At the PBEsol level, Sc2B3C in Imm2 shows a bulk elastic modulus of 220 GPa.
At the HSE06 level, Ti2HfSn in Cmcm (on the lattice of Ti2TaSn) shows a density of states N(E) averaged over approximately E_F ± 0.2 eV of 0.349 states/eV per atom.
Measurements on BiSBr (Pnma) find a volume of 26.00 Å³/atom (diffraction). At the SCAN+rVV10 level, BiSBr in P21/m shows an atomic volume of 30.1 Å³ per atom.
At the PBEsol level, InGa4P3Sb2 in R3m ((0001) biaxial strain, ε_∥ = +3%, ε_⊥ = 0) shows a calculated energy gap of 0.00 eV.
According to r²SCAN, MgLaCuP2 in P3m1 has a density of 4.660 g/cm^3, a ⟨d_NN⟩ of 2.578 Å, an a-axis length of 4.144 Å, a lattice parameter c of 6.917 Å and a mean distance between the copper site and the 4 closest atoms of 2.527 Å.
At the PBEsol level, MgCd2S2Se in P1 (remark: doubtful: it relaxed to a cell whose proportions differ from the given one's by over 8%; without LO-TO splitting) shows a highest Γ-point phonon frequency of 289 cm^-1.
According to PBEsol, Mn3RuSn8 in P422 has a magnetic moment of 0.57 Bohr magnetons per atom.
At the r²SCAN level, Hf3InN in Cmcm shows an atomic volume of 17.7 Å³ per atom.
At the MS-B86bl level, NbCu3 in I4/mmm shows a density of states N(E) averaged over approximately E_F ± 0.2 eV of 0.375 states/eV per atom and an average v_F of 4.131 10⁵ m/s.
At the PBEsol level, Sc2BiSe in R-3m (on the lattice of In2BiSe) (remark: without LO-TO splitting) shows a highest Γ-point phonon frequency of 156 cm^-1.
At the SevenNet-0 (machine-learned potential) level, ZrNbAlC in P-6m2 shows a wavenumber of the lowest-lying optical phonon at the Brillouin zone centre (negative if imaginary) of 52.10 cm^-1.
According to optB88-vdW, Ga4P2AsSb in P3m1 has an atomic volume of 24.3 Å³ per atom.